TaMn4Ru (F-43m, #216), +2% biaxial strain in the (111) plane; HISS; cell volume per atom: 12.3 Å³ per atom
silicon disulfide (SiS2) (Pna21, #33), +1.5% biaxial strain in the (001) plane; DFT-PBEsol (remark: without LO-TO splitting); maximum zone-center phonon frequency (no LO-TO splitting): 559 cm-1; vs lab value: unstrained SiS2 (bulk chain structure of edge-sharing tetrahedra, Ibam): highest zone-centre phonon = 630 cm⁻¹ (Raman)
Ca4PBiO (I4mm, #107); mBEEF; cell volume per atom: 25.0 Å³ per atom
CdZn4Se2Te3 (R3m, #160); Stillinger-Weber (force field); cell volume per atom: 27.1 Å³ per atom
Hf2CB (I41/amd, #141), on the lattice of Hf2CN; DFT-r2SCAN; density of states N(E) averaged over approximately E_F ± 0.2 eV: 0.287 states/eV per atom
MgFePt2 (P4/mmm, #123); DFT (LDA); density of states N(E) averaged over approximately E_F ± 0.4 eV: 0.624 states/eV per atom; spin polarisation in the vicinity of the Fermi level: -45.36 %; maximum spin magnetic moment on a single atom: 2.903 μB
TaRuC (P-62m, #189); PET-OMAD-S (machine-learned potential); modulus of rigidity (Hill average): 121.9 GPa; E_Hill: 325.2 GPa; C11: 491.9 GPa; C12: 202.6 GPa; C13: 282.4 GPa; C33: 427.6 GPa
PtAl (Pmmn, #59); DFT-HSE06; frequency of the lowest Γ-point optical mode (negative values denote imaginary frequencies): 38.34 cm-1
Pt2AuCu2 (C2/m, #12); EAM (force field); cell volume per atom: 13.7 Å³ per atom
CaMgAsCl (R-3m, #166); HSE06+D3(BJ); cell volume per atom: 23.4 Å³ per atom
KNa3Pt2H4 (P-4m2); WC; modulus of rigidity (Hill average): 8.42 GPa; E_Hill: 22.45 GPa; C11: 43.23 GPa; C12: 18.39 GPa; C13: 13.72 GPa
HfZrTa2Si2 (I4mm, #107); LDA (VWN); density of states N(E) averaged over approximately E_F ± 0.2 eV: 0.499 states/eV per atom
In2MnZnF6 (Fm-3m), +2% biaxial strain in the (110) plane; r2SCAN+rVV10; maximum spin magnetic moment on a single atom: 4.422 μB; strain energy E_s: 3.549 meV atom⁻¹; mean in-plane stress (negative in compression): 1.975 GPa
Ca2Mg2PAsI2 (P2/m, #10); DFT-r2SCAN (remark: doubtful: the cell and its end members may not have kept one structure); excess enthalpy over a mechanical mixture of P2/m Ca4PAsI2 and P2/m Mg4PAsI2: -3.078 meV atom⁻¹
Zn4SSe2Te (P-4m2); DFT-PBEsol (remark: doubtful); direction-averaged optical dielectric constant: 7.634; isotropically averaged refractive index n(λ → ∞): 2.763
CuSnSb (Pmn21, #31); MS-PBEl (remark: doubtful: it includes the strain energy of another functional's geometry); formation energy: 0.02 eV/atom
CSi3 (R3m, #160); PET-OMAD-S (machine-learned potential); cell volume per atom: 14.5 Å³ per atom
Ca2Rh (I4/mcm); DFT-PBEsol; cell parameter a: 6.940 Å; c-axis length: 6.158 Å; density ρ: 4.099 g/cm^3; ⟨d_NN⟩: 2.969 Å
Y3AgGa2 (P4/mmm, #123); DFT-PBEsol; K_0: 73 GPa
Cu2ZnSnSe3Te (Cm, #8), +2.4% biaxial strain in the (001) plane; DFT-r2SCAN; calculated VBM–CBM gap: 0.00 eV
Li2BaAsP (I4mm, #107); PET-OMat-S (machine-learned potential); C44: 28.67 GPa; VRH Poisson's ratio: 0.212; v_L (polycrystal): 4.687 km s⁻¹; shear sound speed (polycrystalline): 2.834 km s⁻¹; Debye temperature (elastic): 335.5 K
CsAcTe2 (R-3m, #166); DFT-r2SCAN; cell volume per atom: 46.7 Å³ per atom
Mg2Hg2SSe3 (P3m1), -1% biaxial strain in the (10-10) plane; LMBJ; calculated VBM–CBM gap: 1.06 eV
Ta5Pd (Cmmm); DFT-r2SCAN (remark: without LO-TO splitting); maximum zone-center phonon frequency (no LO-TO splitting): 182 cm-1